{"formula": "CaPdIn₂", "sg": "#63", "xc": "r2SCAN", "shear modulus μ [GPa]": 29, "modulus of elasticity in tension [GPa]": 76}
{"formula": "Hf₈N₅", "sg": "#115", "xc": "r2SCAN", "shear modulus μ [GPa]": 91, "modulus of elasticity in tension [GPa]": 240}
{"formula": "skutterudite iron triantimonide", "xc": "r2SCAN", "shear modulus μ [GPa]": 51, "modulus of elasticity in tension [GPa]": 123}
{"formula": "magnesium hexafluorotitanate (MgTiF₆)", "sg": "#148", "xc": "r²SCAN+U+rVV10", "shear modulus μ [GPa]": 35, "modulus of elasticity in tension [GPa]": 72}
{"formula": "CdAlSbSe", "sg": "#24", "xc": "r²SCAN+rVV10", "shear modulus μ [GPa]": 21, "modulus of elasticity in tension [GPa]": 56}
{"formula": "Ca₂TaMoO₆", "sg": "#11", "xc": "r²SCAN+U", "shear modulus μ [GPa]": 87, "modulus of elasticity in tension [GPa]": 223}
{"formula": "Al₂SbP", "sg": "#160", "xc": "r2SCAN", "shear modulus μ [GPa]": 40, "modulus of elasticity in tension [GPa]": 100}
{"formula": "antifluorite magnesium stannide", "xc": "r2SCAN", "shear modulus μ [GPa]": 37, "modulus of elasticity in tension [GPa]": 87, "lab value": "shear modulus = 34.2 GPa (single crystal, isotropic average of measured single-crystal elastic constants)"}
{"formula": "Cu₃BSe₄", "sg": "#121", "xc": "r2SCAN", "shear modulus μ [GPa]": 29, "modulus of elasticity in tension [GPa]": 78}
{"formula": "CaAgSi2", "sg": "Cmcm", "xc": "r2SCAN", "shear modulus μ [GPa]": 47, "modulus of elasticity in tension [GPa]": 118}
{"formula": "Zr₅O₂N₅", "sg": "#12", "xc": "r2SCAN", "shear modulus μ [GPa]": 128, "modulus of elasticity in tension [GPa]": 326}
{"formula": "antiperovskite Mn3InN", "sg": "Pm-3m", "xc": "r2SCAN", "shear modulus μ [GPa]": 63, "modulus of elasticity in tension [GPa]": 156}
{"formula": "Ti₃Cu₄Ga₄", "sg": "#71", "xc": "r2SCAN", "shear modulus μ [GPa]": 78, "modulus of elasticity in tension [GPa]": 196}
{"formula": "InGa₂AlO₆", "sg": "#8", "xc": "r2SCAN", "shear modulus μ [GPa]": 71, "modulus of elasticity in tension [GPa]": 186}
{"formula": "CsGa7", "sg": "R-3m", "xc": "r2SCAN", "shear modulus μ [GPa]": 25, "modulus of elasticity in tension [GPa]": 64}
{"formula": "Sc₂AsSe", "sg": "#194", "xc": "r2SCAN", "shear modulus μ [GPa]": 59, "modulus of elasticity in tension [GPa]": 145}
{"formula": "ZrAsTe", "sg": "#71", "xc": "r²SCAN+D4", "shear modulus μ [GPa]": 47, "modulus of elasticity in tension [GPa]": 115}
{"formula": "Hf₄Ni₃Rh", "sg": "#25", "xc": "r2SCAN", "shear modulus μ [GPa]": 33, "modulus of elasticity in tension [GPa]": 93}
{"formula": "Tm₂Al₃", "sg": "#43", "xc": "r2SCAN", "shear modulus μ [GPa]": 49, "modulus of elasticity in tension [GPa]": 122}
{"formula": "Lu₂MnCo₂", "sg": "#71", "xc": "r2SCAN", "shear modulus μ [GPa]": 39, "modulus of elasticity in tension [GPa]": 103}
{"formula": "Pd₄Se", "sg": "#114", "xc": "r²SCAN+rVV10", "shear modulus μ [GPa]": 42, "modulus of elasticity in tension [GPa]": 115}
{"formula": "MgTi₃Co₄", "sg": "#229", "xc": "r2SCAN", "shear modulus μ [GPa]": 91, "modulus of elasticity in tension [GPa]": 226}
{"formula": "maslovite (BiPtTe)", "xc": "r2SCAN", "shear modulus μ [GPa]": 38, "modulus of elasticity in tension [GPa]": 100}
{"formula": "ZnZr₈N₄", "sg": "#87", "xc": "r2SCAN", "shear modulus μ [GPa]": 70, "modulus of elasticity in tension [GPa]": 182}
{"formula": "SrSc₂O₂", "sg": "#139", "xc": "r²SCAN+rVV10", "shear modulus μ [GPa]": 26, "modulus of elasticity in tension [GPa]": 65}
{"formula": "ScNi₂Si₂", "sg": "#139", "xc": "r2SCAN", "shear modulus μ [GPa]": 68, "modulus of elasticity in tension [GPa]": 178}
{"formula": "MnNiSi2", "sg": "P21", "xc": "r2SCAN", "shear modulus μ [GPa]": 110, "modulus of elasticity in tension [GPa]": 276}
{"formula": "SnSb₄Se₅S₂", "sg": "#164", "xc": "r²SCAN+rVV10", "shear modulus μ [GPa]": 23.3, "modulus of elasticity in tension [GPa]": 58}
{"formula": "aluminum diboride (AlB₂)", "sg": "#191", "xc": "r²SCAN+rVV10", "shear modulus μ [GPa]": 128, "modulus of elasticity in tension [GPa]": 315, "lab value": "Young's modulus = 500 GPa (platelet)"}
{"formula": "Ca₂FeSbO₆", "sg": "#11", "xc": "r2SCAN", "shear modulus μ [GPa]": 87, "modulus of elasticity in tension [GPa]": 221}
{"formula": "Y6TeO12", "sg": "R-3", "xc": "r2SCAN", "shear modulus μ [GPa]": 76, "modulus of elasticity in tension [GPa]": 195}
{"formula": "G-phase MnAl₁₂", "xc": "r2SCAN", "shear modulus μ [GPa]": 66, "modulus of elasticity in tension [GPa]": 156}